[DFT-r2SCAN] C15 HfNi2 (Fd-3m) (remark: doubtful): electron-phonon coupling constant λ = 0.544
[r2SCAN+SOC] tetragonal Ca4La4IrRu (I4/mmm), +1% (001) biaxial strain, out-of-plane dimension fixed: density of states within about 0.2 eV of the Fermi level = 0.791 states/eV per atom
[r2SCAN+D3(BJ)] Ba2Ca2IBr7 (Cm): mean distance from the Ba site to its 6 nearest neighbours = 3.218 Å
[DFT-r2SCAN] monoclinic Ca2LaTaO6 (C2/m): calculated band gap = 3.94 eV
[r2SCAN+D3(BJ)] trigonal NbMoSe3Te (P3m1): volume = 22.4 Å³ per atom
[HSE06+D3(BJ)] monoclinic ZrTiSe4 (P2/m), biaxial ε∥ = -1.5%, (100) plane: volume = 21.5 Å³ per atom [measured: unstrained ZrTiSe4 (P2/m): volume 23.13 Å³/atom (diffraction)]
[DFT-r2SCAN] orthorhombic Ag2SiTe3 (Cmc2_1): energy of formation = -0.10 eV per atom
[DFT (LDA)] cubic PdV (Pm-3m) (remark: without LO-TO splitting): top optical phonon = 156 cm⁻¹
[HISS+SOC] cubic LiLuNiSn (F-43m): calculated smallest direct gap = 1.055 eV
[DFT-HSE06] trigonal SrCd2P2 (P-3m1), at the lattice parameters of CaCd2P2: calculated band gap = 1.63 eV [measured: SrCd2P2 (P-3m1): band gap 1.29 eV (a direct gap, at 298 K, by photoluminescence, on a powder)]
[DFT-HSE06] Fe3Ge (Pm-3m), -1% uniaxial strain along [111]: density of states within about 0.2 eV of the Fermi level = 0.308 states/eV per atom, spin polarisation near the Fermi level = -21.10 %, largest spin moment on one atom = 3.019 μB, energy relative to the unstrained cell = 0.879 meV/atom, uniaxial stress, positive in tension = -2.246 GPa [measured: unstrained Fe3Ge (Pm-3m): ordered moment 2.2 μB (for Fe, magnetization and Mossbauer spectroscopy)]
[DFT-PBEsol] LaSF (R-3m): energy relative to the P4/nmm structure = 119.7 meV/atom